MgCo2O4 in Fd-3m by r²SCAN => volume per atom 9.4 Å³ per atom
Mg2CdO3 in P2/m by r2SCAN-L => volume per atom 10.8 Å³ per atom
CrCl3 in Pm-3m by SevenNet-0 (machine-learned potential) (remark: not the ground state) => volume per atom 27.3 Å³ per atom; vs expt.: CrCl3 (P3212): volume 22.60 Å³/atom (diffraction)
Fe5Al3 in Cmmm, +1.5% [001] uniaxial strain by LDA => volume per atom 10.9 Å³ per atom
CoPd2Ni4 in R3m by MACE-MPA-0 (machine-learned potential) => volume per atom 12.4 Å³ per atom
ordered Cd0.875Hg0.125S0.875Se0.125 in R3m, +2% [0001] uniaxial strain by PET-OMAD-S (machine-learned potential) => volume per atom 25.4 Å³ per atom
Co6In2SnSb in P-6m2 by PET-OMat-S (machine-learned potential) => volume per atom 15.7 Å³ per atom
Ca2ZnGe2O7 in P-421m by rigid-ion Morse (force field) => volume per atom 14.3 Å³ per atom; vs expt.: volume 13.66 Å³/atom (diffraction)
zeta-V4C3 by HSE12+SOC => volume per atom 9.4 Å³ per atom
Gd2BiO2 in I4/mmm, -1% biaxial strain in the (001) plane by HSE06 => volume per atom 20.6 Å³ per atom
Ag2CdZn3Ga2S8 in P1, -1.5% uniaxial strain along [010] by SevenNet-0 (machine-learned potential) => volume per atom 21.8 Å³ per atom
Ca2V3O8 in C2/m by HSE06 => volume per atom 12.0 Å³ per atom
LaTaO4 in Pbca, -1.2% biaxial strain in the (001) plane by PBEsol => volume per atom 13.5 Å³ per atom; vs expt.: unstrained LaTaO4 (Pbca): volume 13.66 Å³/atom (diffraction)
PbCuAsS4 in C2 by PBEsol => volume per atom 22.5 Å³ per atom
Ca3SbBrCl2 in P4/mmm by r²SCAN => volume per atom 31.0 Å³ per atom
Si2CGe in Cm by PBEsol => volume per atom 15.0 Å³ per atom
Ag4InSnSb2 in P-4m2 by rMS-RPBEl => volume per atom 21.7 Å³ per atom
VPd6In in P4/mmm by HSE06 => volume per atom 15.3 Å³ per atom
CsIF6 in R-3m by r²SCAN => volume per atom 19.8 Å³ per atom
Ni2AuZn in I4/mmm, (001) plane strained biaxially by -2.25% by r2SCAN-L => volume per atom 13.0 Å³ per atom
Ni3Ag2In in C2, at 10 GPa by LDA => volume per atom 12.9 Å³ per atom
Ag2CuIn2 in I4/mmm by HSE06 => volume per atom 19.3 Å³ per atom
Ag5In2 in Cccm by r²SCAN => volume per atom 19.2 Å³ per atom
CoPd5 in Amm2 by PBEsol => volume per atom 14.1 Å³ per atom
C2H3As in Cmc21 by rVV10 => volume per atom 13.6 Å³ per atom
Li2O in Pnma, (100) plane strained biaxially by -1.5% by r²SCAN => volume per atom 7.4 Å³ per atom; vs expt.: unstrained Li2O (Fm-3m): volume 8.22 Å³/atom (diffraction)
TaZnGa2 in P4/mmm by PBEsol => volume per atom 15.2 Å³ per atom
BeCdHgTe3 in Cm by PBEsol => volume per atom 29.7 Å³ per atom
AgCu in P4/mmm, -0.75% [110] uniaxial strain by PET-OMat-S (machine-learned potential) => volume per atom 14.8 Å³ per atom
Al2B4NAs5 in Cm by r²SCAN => volume per atom 15.1 Å³ per atom
Ru2In3Pb in Pmmm by MACE-MPA-0 (machine-learned potential) => volume per atom 22.3 Å³ per atom
Ga2CrTeO8 in Cmmm, +2.4% biaxial strain in the (001) plane by PBEsol => volume per atom 10.6 Å³ per atom